Calculated properties

GGA-PBEsol run on HfTa2NbN4 in P-6m2 finished: lattice constant a = 2.983 Å, lattice constant c = 11.04 Å
GGA-PBEsol run on NaCl-type aluminium arsenide finished: density of states within about 0.2 eV of the Fermi level = 0.395 states/eV per atom, mean Fermi velocity = 7.581 10⁵ m/s
GGA-PBEsol run on Sc6Al3InN10 in No. 6 finished: density = 4.792 g/cm³, mean distance to the nearest neighbour = 2.155 Å, lattice constant a = 5.388 Å, lattice constant b = 3.108 Å, lattice constant c = 12.65 Å, β of the conventional cell = 98.05 °
GGA-PBEsol run on Ga5PAs2Sb2 in No. 160, (11-20)-oriented surface, slab thickness = 6.2 Å finished: ionization potential = 4.92 eV
PW91 run on hafnium(IV) oxide in No. 137, (100)-oriented surface, slab thickness = 9.0 Å finished: electron affinity = 1.78 eV [expt.: HfO2 (phase not stated): electron affinity 2.7 eV]
PW91 run on Ge3Sn3Si2 in No. 8 (remark: doubtful: it includes the strain energy of another functional's geometry) finished: energy of formation = 0.16 eV per atom
optB88-vdW run on CdPbSeTe in No. 156, (11-20)-oriented surface, slab thickness = 11.6 Å finished: electron affinity = 3.88 eV
PW91 run on InGaN2 in No. 160, (11-20)-oriented surface, slab thickness = 10.2 Å finished: calculated smallest direct gap = 0.706 eV [expt.: In0.5Ga0.5N (alloy, wurtzite, P63mc): band gap 1.75 eV (film, 295 K, optical absorption)]
r²SCAN run on Mo in Im-3m, (110) surface, 17.9 Å film finished: density of states within about 0.2 eV of the Fermi level = 0.702 states/eV per atom
HSE06@PBE run on bismuth oxyselenide in No. 139, (101)-oriented surface, slab thickness = 11.1 Å finished: calculated band gap = 2.15 eV
PBE+D3(BJ) run on SnSiO4 in No. 82, (100)-oriented surface, slab thickness = 7.9 Å finished: ionization potential = 8.51 eV
HSE06@PBE run on SiGeO4 in No. 109, (110)-oriented surface, slab thickness = 8.6 Å finished: calculated band gap = 4.96 eV